Calculated properties

DD-r2SCANH with spin-orbit coupling run on ordered Mg₀.₂₅Zn₀.₇₅O (space group Cm) finished: computed band gap = 4.19 eV; vs expt.: Mg0.25Zn0.75O (alloy, P63mc): band gap = 3.83 eV (film, optical absorption)
r2SCAN+rVV10 run on InSbTe₃ (space group R3m) finished: computed band gap = 0.12 eV
r2SCAN run on NiCrTiS₄ (space group Cm) finished: computed band gap = 0.00 eV
r2SCAN run on Sc₂Ni₂Pb (space group Cmmm) finished: computed band gap = 0.00 eV
HSE06 run on ZrGeTe₄ (space group Cmc2₁) finished: computed band gap = 0.75 eV; vs expt.: band gap = 0.5 eV (photoresponse onset)
HSE06 run on ZnMnSe₂ (space group R3m) finished: computed band gap = 2.41 eV
r2SCAN run on Na₂ZnSn₃ (space group Cm) finished: computed band gap = 0.00 eV
HSE06 run on AgGa3As2Se2 (space group P-4m2) finished: computed band gap = 0.94 eV